{"formula": "GaIn2NAs2", "sg": "I-4m2", "case": "(100) surface, 6.0 Å film", "xc": "PBE+D3(BJ)", "computed band gap [eV]": 0.00}
{"formula": "In2AlGa3As6", "sg": "C2", "xc": "HSE03", "computed band gap [eV]": 0.99}
{"formula": "CuO3Sr2(100) slab", "sg": "No. 71", "case": "7.1 Å thick", "experiment": "bulk CuO3Sr2 (Immm): optical gap = 1.5 eV (roughly, the absorption edge, at an unstated temperature)", "xc": "PBE", "computed band gap [eV]": 0.00}
{"formula": "wulfenite (PbMoO4)", "sg": "I41/a", "case": "(001) surface, 12.0 Å film", "xc": "B3LYP", "computed band gap [eV]": 4.16}
{"formula": "BaCd2P2", "sg": "No. 164", "experiment": "band gap = 1.46 eV (powder, photoluminescence)", "xc": "r2SCAN", "computed band gap [eV]": 1.12}
{"formula": "CdGa2In2MgO8", "sg": "No. 8", "xc": "HSE06@PBE", "computed band gap [eV]": 2.89}
{"formula": "AsIn3PSb(010) slab", "sg": "No. 8", "case": "4.4 Å thick", "xc": "optB86b-vdW", "computed band gap [eV]": 1.43}
{"formula": "Si2Sb3AsO14", "sg": "P3", "xc": "HSEsol", "computed band gap [eV]": 3.68}
{"formula": "CoFeNi2(110) slab", "sg": "No. 25", "case": "8.1 Å thick", "xc": "r2SCAN", "computed band gap [eV]": 0.00}
{"formula": "AlB2N3", "sg": "No. 119", "xc": "PBEsol+D3", "computed band gap [eV]": 3.02}
{"formula": "ordered Si0.5Sn0.5(010) slab", "sg": "No. 38", "case": "slab thickness 16.9 Å, H-passivated", "xc": "HSE06@PBE", "computed band gap [eV]": 1.31}
{"formula": "orthorhombic GeS", "sg": "No. 62", "case": "isolated sheet, 4 layers thick", "experiment": "GeS (Pnma): band gap = 1.6 eV (nanostructure, 60 layers, absorption edge)", "xc": "vdW-DF", "computed band gap [eV]": 1.52}